Calculated properties

Q: What does DFT-LDA give for Y2BiO2 (space group I4/mmm) (+2.4% biaxial strain in the (100) plane)?
A: The V/N is 19.5 Å^3/atom.

Task: estimate the WC result for Pd<sub>2</sub>Cl<sub>5</sub>F<sub>3</sub> (space group Cm) (remark: doubtful: it includes the strain energy of another functional's geometry).
Answer: formation enthalpy -0.61 eV per atom

Task: estimate the HISS+SOC result for Ba<sub>3</sub>HfTiSnO<sub>9</sub> (space group P3m1).
Answer: calculated bandgap energy 5.33 eV

Q: What does DFT (r2SCAN) give for Mo6SnPt (space group Pm-3)?
A: The B<sub>0</sub> is 257 GPa.

Q: What does DFT (r2SCAN) give for Mg<sub>5</sub>S<sub>4</sub>Te (space group I-4m2)?
A: The V/N is 24.6 Å^3/atom.

Q: What does hybrid DFT (HSE06) give for V<sub>2</sub>PdAsS<sub>4</sub> (space group P-3m1)?
A: The density of states within about 0.2 eV of the Fermi energy is 0.327 states/eV per atom.

Q: What does DD-r2SCANH give for TlMgAlI<sub>2</sub>Br<sub>4</sub> (space group C2)?
A: The calculated min. direct gap is 5.174 eV.

Task: estimate the DFT (PBEsol) result for HfSnO<sub>4</sub> (space group P-42<sub>1</sub>m) (remark: without LO-TO splitting).
Answer: highest Γ-point phonon frequency 762 1/cm

Task: estimate the DFT (r2SCAN) result for Mo<sub>2</sub>Pd<sub>5</sub>Ir (space group Amm2) (+2.25% shear strain between [100] and [001]) (remark: without LO-TO splitting).
Answer: highest Γ-point phonon frequency 231 1/cm

Task: estimate the DFT (PBEsol) result for SrSc<sub>2</sub>ZrO<sub>6</sub> (space group P-3m1).
Answer: V/N 13.4 Å^3/atom

Task: estimate the rMGGAC result for Hf<sub>2</sub>TaReS<sub>4</sub>Se<sub>4</sub> (space group C2/m).
Answer: calculated bandgap energy 0.00 eV

Q: What does rVV10 give for HfZrS<sub>2</sub>Se<sub>2</sub> (space group Cm) (+1% uniaxial strain along [010])?
A: The energy relative to the unstrained structure is 0.846 meV atom⁻¹ and the tension-positive uniaxial stress is 1.105 GPa.

Q: What does DFT (r2SCAN) give for InAl<sub>3</sub>As<sub>4</sub> (space group P-43m) (+1.6% uniaxial strain along [001], other dimensions held)?
A: The energy relative to the unstrained structure is 2.041 meV atom⁻¹ and the tension-positive uniaxial stress is 1.702 GPa.

Q: What does MACE-MPA-0 (machine-learned potential) give for stannite Cu<sub>2</sub>ZnGeSe<sub>4</sub> (+1% biaxial strain in the (001) plane)?
A: The V/N is 22.8 Å^3/atom.
In experiments on unstrained Cu2ZnGeSe4 (I-42m), the volume is 21.73 Å³/atom (diffraction).

Task: estimate the DFT-LDA result for Tl<sub>3</sub>Ga<sub>3</sub>S<sub>3</sub>Te<sub>2</sub>Se (space group P31m).
Answer: VRH shear modulus G 13.22 GPa, isotropic Young's modulus in the Voigt–Reuss–Hill (VRH) scheme 34.28 GPa, elastic modulus C<sub>11</sub> 64.50 GPa, elastic modulus C<sub>12</sub> 20.87 GPa, elastic modulus C<sub>13</sub> 20.51 GPa and elastic modulus C<sub>33</sub> 26.39 GPa

Task: estimate the hybrid DFT (HSE06) result for PtAuNi<sub>2</sub>Si<sub>2</sub> (space group P3m1).
Answer: density of states within about 0.2 eV of the Fermi energy 0.290 states/eV per atom

Q: What does DFT (PBEsol) give for Fr<sub>2</sub>AsCl<sub>5</sub> (space group I4mm)?
A: The formation enthalpy is -1.42 eV per atom.

Q: What does SevenNet-0+D3(BJ) (machine-learned potential) give for HgHfF<sub>6</sub> (space group R-3) (remark: doubtful: it relaxed to a cell whose proportions differ from the given one's by over 8%)?
A: The lowest Γ-point phonon frequency excluding acoustic modes (imaginary reported as negative) is 82.60 1/cm.

Task: estimate the HISS result for Mg2La4TlGaN2 (space group I4/mmm).
Answer: density of states within about 0.4 eV of the Fermi energy 0.222 states/eV per atom, VRH shear modulus G 51.92 GPa, isotropic Young's modulus in the Voigt–Reuss–Hill (VRH) scheme 127.3 GPa, Γ-point frequency of the computational cell's topmost phonon branch 396.2 1/cm, isotropic Poisson ratio (VRH) 0.226 and longitudinal sound speed in the polycrystalline material 4.763 km s⁻¹

Q: What does rVV10 give for NbWS<sub>3</sub>Se (space group P3m1)?
A: The elastic modulus C<sub>33</sub> is 61.65 GPa, the elastic modulus C<sub>44</sub> is 9.59 GPa and the isotropic Poisson ratio (VRH) is 0.274.

Task: estimate the PET-OMat-S (machine-learned potential) result for CdSnZn2Te4 (space group I-4) (-1.5% uniaxial strain along [001]).
Answer: lowest Γ-point phonon frequency excluding acoustic modes (imaginary reported as negative) 37.21 1/cm

Q: What does rVV10 give for Sn<sub>2</sub>TiS<sub>3</sub>Se<sub>3</sub> (space group P3m1)?
A: The lowest Γ-point phonon frequency excluding acoustic modes (imaginary reported as negative) is 20.26 1/cm.

Q: What does DFT (r2SCAN) give for Be<sub>3</sub>ZnS<sub>2</sub>Se<sub>2</sub> (space group R3m) (-4.5% biaxial strain in the (0001) plane, other dimensions held)?
A: The lowest Γ-point phonon frequency excluding acoustic modes (imaginary reported as negative) is 58.07 1/cm, the one-third of the trace of the high-frequency dielectric tensor is 5.624, the mean long-wavelength refractive index is 2.372 and the extraordinary minus ordinary refractive index is 0.055.

Task: estimate the hybrid DFT (HSE06) result for LaZn2AlGe (space group Imm2) (remark: doubtful: it includes the strain energy of another functional's geometry).
Answer: formation enthalpy -0.52 eV per atom